At the r2SCAN meta-GGA level, Zr₅N₆ (zirconium nitride) (C2/m) shows a nearest neighbours (Zr–N) of 2.18 Å.
According to HSE06 hybrid DFT, SrNi₂As₂ (strontium nickel arsenide) (I4/mmm) has a computed band gap of 0.0 eV. As measured, SrNi2As2 (I4/mmm) has a band gap of 0 eV (a metal, no gap).
According to r²SCAN+rVV10 shifted to the HSE06 gap, Na₂Mg(H₂P₂O₇)₂·4H₂O (P2₁/m) has an onset of direct absorption at 1 per μm of 7.92 eV, a computed onset above band gap of 0.58 eV, an onset of direct absorption at 10 per μm of 9.34 eV, a direct absorption at 589 nm of 0.00 per μm and an efficiency of an ideal solar cell 0.5 μm thick by direct absorption of 0.0 %.
According to r2SCAN meta-GGA, Ba2PtGe3 (Fmmm) has a mean interband ε2 from 800 to 2500 nm of 23.